Calculated properties

Formula; Space group; Case; Method; Remark; Result; experiment
cubic Ni3B7O13Br; -; -; DFT-r2SCAN; -; "density 4.16 g/cm³; energy relative to competing phases 7 meV/atom; cohesive energy Ec 6.17 eV/atom"; Ni3B7O13Br (orthorhombic boracite, Pca21): density 4.1 g/cm³ (single crystal, measured density)
TaMoO4; P-421m; -; r2SCAN+U; -; formation energy from the elements -2.7 eV/atom; -
NiFe2Cl6; Pnnm; -; r2SCAN+U+rVV10; -; average volume per atom 20 Å³ per atom; -
PtMoTe4; P2_1/m; -; r2SCAN+rVV10; -; average volume per atom 26 Å³ per atom; -
Ca2TiReO6; P2_1/c; -; DFT-r2SCAN; -; maximum local moment m_max 1.17 μ_B; -
rock-salt ScAs; Fm-3m; (100) surface; r2SCAN+rVV10; -; E_vac − EF 4.4 eV; -
Cs2RbFeBr5F; Cm; -; r2SCAN+U; -; "maximum local moment m_max 3.76 μ_B; μ_0M_s 0.00 T; ferromagnetic stabilization energy relative to the lowest competing magnetic order -2 meV per magnetic atom"; -
vanadium ferrite; Imma; -; r2SCAN+U; -; average volume per atom 11 Å³ per atom; -
Zn2InO4; P-1; -; DFT-r2SCAN; -; net magnetization 0.0 μB/atom; -
LiBePO4; R3; -; DFT-r2SCAN; -; average volume per atom 10 Å³ per atom; -
MnCoAl2; I4/mmm; -; DFT-r2SCAN; -; "modulus of rigidity 83 GPa; Young's modulus of elasticity 208 GPa"; -
layered perovskite Sr2MoO4; -; -; DFT-r2SCAN; -; formation energy from the elements -2.7 eV/atom; -
TiTaO3; P1; -; r2SCAN+U; -; average volume per atom 12 Å³ per atom; -
Zr4TaB2; Pm; -; DFT-r2SCAN; -; "density 7.83 g/cm³; energy relative to competing phases 97 meV/atom; cohesive energy Ec 6.54 eV/atom; Fermi-level density of states 0.32 per eV per atom"; -
RuAl2Si; Cmcm; -; DFT-r2SCAN; -; formation energy from the elements -0.5 eV/atom; -
CoGaNbO6; P-1; -; r2SCAN+U; -; average volume per atom 10 Å³ per atom; -
Ag5S3; Amm2; -; r2SCAN+rVV10; -; formation energy from the elements -0.1 eV/atom; -
MgMnScO4; P4/nmm; -; r2SCAN+U; the magnetic order is undecided; net magnetization 0.6 μB/atom; -
CaMnSi2O6; C2/c; double counting: following, bands: pbesol, kelvin: 600; PBEsol+DMFT at 600 K; -; minimum of the magnetic-ion character at the VBM and at the CBM (DMFT, 0 if gapless or if the gap is set by a wide band) 0.00 %; -
Pd3Au8; C2/m; -; DFT-r2SCAN; -; net magnetization 0.0 μB/atom; -
Ni2FeSe3; Pmmn; double counting: fixed, kelvin: 600; PBEsol+DMFT at 600 K with a fixed double counting; -; minimum of the magnetic-ion character at the VBM and at the CBM (DMFT, 0 if gapless or if the gap is set by a wide band) 0.00 %; -
A15 V3Pt; Pm-3n; -; DFT-r2SCAN; -; average volume per atom 14 Å³ per atom; volume 13.89 Å³/atom (diffraction)
CuGaAl2O5; Pmmm; -; DFT-r2SCAN; -; "density 4.50 g/cm³; energy relative to competing phases 155 meV/atom; cohesive energy Ec 5.49 eV/atom"; -
Mg2(BO3)(OH); Pna2_1; (001)-oriented surface; r2SCAN+rVV10; -; E_surf 1.1 J/m2; -